With HSE12s, we obtain for tetragonal Cu2S4SiSr (space group No. 112) a calculated min. direct gap of 2.152 eV. Measurements on Cu2S4SiSr (P31) find a smallest direct gap of 3.4 eV (powder, diffuse reflectance).